DFT results

At the rev-vdW-DF2 level, a Bi substitutional on Se (next to 1 Au and 3 Ni) in Au1 Ni5 Se8 (space group I4̄m2) (substitution level 1/16) shows an electronic density of states near the Fermi level (within about 0.4 eV) of 0.615 states/eV per atom.

According to r²SCAN, the (010) surface of Co3 Ga2 Mn1 (space group Cmmm) (slab thickness = 17.8 Å) (remark: doubtful) has an electron work function of 4.75 eV.

In experiments on Nb1 Ni3 (Pmmn), the volume is 12.32 Å³/atom (diffraction). According to PBEsol, Nb1 Ni3 (space group R3̄m) has a mean atomic volume of 11.9 A^3/atom.

According to vdW-DF-C09, a neutral Ga-on-Sb antisite in GaBAsSb (space group Pmm2) (32-atom cell) has an electronic density of states near the Fermi level (within about 0.4 eV) of 0.089 states/eV per atom.